When In2Hf4BN(10-10) surface (space group P-3m1, No. 164) (11.5 Å thick film) is calculated with r²SCAN, the density of electronic states g(E) within roughly 0.2 eV on either side of the Fermi level is 0.556 states/eV per atom.
We ran GGA-PBEsol on Ag2Eu2PAs (space group P-6m2, No. 187) and found that its spin polarization around the Fermi energy is 97.40 % and its maximum local spin moment is 6.576 μ_B.
We ran r²SCAN on Bi2Mg4N (space group I4/mmm, No. 139) and found that its formation energy per atom is -0.50 eV atom⁻¹.
We ran HISS+SOC on InTl4Br5(110) surface (space group I4/m, No. 87) (7.3 Å thick film) and found that its electron affinity (EA) is 2.77 eV.
When Au2ZrMg3(110) surface (space group Pmc21, No. 26) (4.0 Å thick film) is calculated with GGA-PBEsol, the E_vac − E_F is 3.66 eV.
When SnVS2Se2 (space group P2/m, No. 10) is calculated with PBEsol+SOC, the density of electronic states g(E) within roughly 0.2 eV on either side of the Fermi level is 0.574 states/eV per atom, the maximum local spin moment is 0.849 μ_B and the largest orbital moment magnitude on any atom is 0.026 μ_B.
When AlGa2P3 (space group Pm, No. 6) is calculated with r²SCAN, the lattice parameter a is 6.689 Å, the lattice parameter b is 3.862 Å and the c lattice constant is 9.459 Å.
When a neutral selenium-on-germanium antisite defect (site 6 of 6) in Ge6SSe4Te (space group P3m1, No. 156) (pure-element reservoirs, 48-atom supercell) is calculated with LDA (remark: doubtful: it includes the strain energy of another functional's geometry), the formation energy is 1.78 eV.
When selenium replacing sulfur (site 2 of 2) in Sc4CS3 (space group I4/mmm, No. 139) (site fraction 1/12) is calculated with GGA-PBEsol, the density of electronic states g(E) within roughly 0.4 eV on either side of the Fermi level is 0.340 states/eV per atom.
We ran r²SCAN on ilmenite-type MnNaCl3 and found that its maximum local spin moment is 4.574 μ_B.
We ran LDA on an ultrathin sheet of MoZrSe4 (space group Cm, No. 8) (layer count 1) and found that its electron affinity (EA) is 5.70 eV.
When calcium replacing barium in NbLaBa2O6 (space group C2/m, No. 12) (site fraction 1/6) is calculated with HSE06, the calculated largest gap near E_F is 4.682 eV and the calculated energy gap between occupied and unoccupied states is 4.682 eV.
When AlZnMg3(001) surface (space group C2/m, No. 12) (8.3 Å thick film) is calculated with rev-vdW-DF2 (remark: doubtful: it includes the strain energy of another functional's geometry), the surface energy per unit area is 0.87 J/m².
When NbYN2O (space group Pmc21, No. 26) is calculated with MACE-MPA-0 (machine-learned potential), the Voigt–Reuss–Hill shear modulus is 46.55 GPa, the Hill-averaged Young's modulus is 123.5 GPa, the VRH Poisson's ratio is 0.326, the longitudinal sound velocity v_l (polycrystalline) is 5.691 km/s, the polycrystalline transverse sound velocity is 2.892 km/s and the Debye temperature from elastic constants is 405.5 K.
When platinum replacing copper (site 3 of 5) in InCu10La (space group Pmmm, No. 47) (site fraction 1/20) is calculated with r²SCAN+rVV10, the substitutional energy is -1.00 eV.
We ran r²SCAN on CaB2C2 (space group I4/mcm, No. 140) and found that its lattice parameter a is 5.345 Å and its c lattice constant is 7.392 Å. As measured, it has a = 5.373, c = 7.415 Å (X-ray powder diffraction).